YAl$_{4}$N$_{5}$ (P6$_{3}$mc) | DFT-HSE06 | calculated minimum direct band gap: 3.82 eV | calculated energy gap including spin-orbit interaction: 3.75 eV
GaVI$_{3}$ (R3c) | DFT-HSE06 | calculated minimum direct band gap: 2.65 eV
Cu$_{3}$Ga$_{3}$Si$_{5}$P$_{8}$S$_{4}$ (P1) | DFT-HSE06 | calculated minimum direct band gap: 2.09 eV | theoretical density: 3.49 g/cm3 | formation energy ΔE$_{cp}$ relative to the most competing phases: 16 meV/atom
Cs$_{2}$Mo$_{3}$Te$_{4}$ (Pm-3m) | DFT-HSE06 | calculated minimum direct band gap: 1.50 eV | calculated energy gap including spin-orbit interaction: 1.26 eV
ThZr$_{2}$N$_{4}$ (Cmcm) | DFT-HSE06 | calculated minimum direct band gap: 0.87 eV | calculated energy gap including spin-orbit interaction: 0.43 eV
Bi$_{3}$Ni$_{2}$CoO$_{8}$ (Pmc2$_{1}$) | DFT-HSE06 | calculated minimum direct band gap: 2.60 eV | theoretical density: 8.30 g/cm3
bulk Janus 2H-MoSeS | DFT-HSE06 | calculated minimum direct band gap: 1.96 eV | calculated energy gap including spin-orbit interaction: 1.35 eV [measured: MoSeS (P3m1): band gap 1.96 eV (film, 1 layer, 13 K, scanning tunnelling spectroscopy)]
Ag$_{2}$CdSiTe$_{2}$Se$_{2}$ (C2) | r²SCAN+rVV10 | calculated minimum direct band gap: 0.83 eV
K$_{2}$NaAlAs$_{2}$ (Ibam) | DFT-HSE06 | calculated minimum direct band gap: 2.17 eV
wurtzite AlAs (P63mc) | DFT-HSE06 | calculated minimum direct band gap: 2.55 eV [measured: AlAs (F-43m): smallest direct gap 2.9 eV (300 K)]
La3Ga3Mo2O12 (Ia-3d) | DFT-HSE06 | calculated minimum direct band gap: 2.28 eV | calculated energy gap including spin-orbit interaction: 2.26 eV | theoretical density: 6.32 g/cm3 | formation energy ΔE$_{cp}$ relative to the most competing phases: 15 meV/atom
SnO (Cmcm) | DFT-HSE06 | calculated minimum direct band gap: 2.14 eV | calculated energy gap including spin-orbit interaction: 1.82 eV [measured: SnO (P4/nmm): smallest direct gap 2.27 eV, band gap 0.7 eV (indirect, approximate)]